Cd2SnPbGe2P2As2 (space group P1, no. 1) / r2SCAN / mass density 6.144 g cm⁻³ / mean NN distance 2.524 Å / unit-cell parameter a 6.379 Å / unit cell dimension b 6.550 Å / length of lattice vector c 6.651 Å / average distance from Sn to its 4 nearest neighbors 2.706 Å
NbV3Ni8 (space group Immm, no. 71), under biaxial strain of +1% in the (001) plane, other dimensions fixed / HSE06 / calculated VBM–CBM gap 0.00 eV
Ta2WRu (space group F-43m, no. 216) / HSE06 / heat of formation -0.13 eV/atom
KTlI2 (space group R3m), +4.5% uniaxial strain along [11-20] / HSE06 / cell volume per atom 46.3 A^3/atom
RbAuS2 (space group P4/mbm, no. 127) / PBEsol (remark: without LO-TO splitting) / highest optical phonon frequency at Γ 330 cm⁻¹
Nb2V4N3 (space group C2, no. 5) / HSE06 / D(E) averaged from about 0.2 eV below to about 0.2 eV above EF 0.349 states/eV per atom
K2WO4 (space group I-42m) / HSE06 / cell volume per atom 26.2 A^3/atom [measured: K2WO4 (C2/m): volume = 18.36 Å³/atom (diffraction)]
ordered Rb2Te0.5Se0.5 (space group P4/mmm, no. 123) / DD-PBE0 / calculated VBM–CBM gap 3.67 eV
Ge3S2Se4 (space group P-3m1, no. 164) / r2SCAN+D3(BJ) (remark: without LO-TO splitting) / highest optical phonon frequency at Γ 371 cm⁻¹
Ca4CdCuO6 (space group C2/m, no. 12) / WC (remark: doubtful: the run may have ended in a false, metastable or unconverged electronic or spin state) / calculated VBM–CBM gap 0.00 eV
Rh2ZnIn (space group P4/mmm, no. 123), -1% biaxial strain parallel to (110) / r2SCAN / D(E) averaged from about 0.2 eV below to about 0.2 eV above EF 0.307 states/eV per atom / avg. Fermi velocity vF 6.447 10⁵ m/s / total energy per atom referenced to zero strain 3.214 meV/atom / half-trace of the in-plane stress tensor (compression negative) -3.552 GPa
MgY3N (space group Pm-3m, no. 221) / LDA / lowest Γ-point phonon frequency excluding acoustic modes (imaginary reported as negative) 118.0 cm⁻¹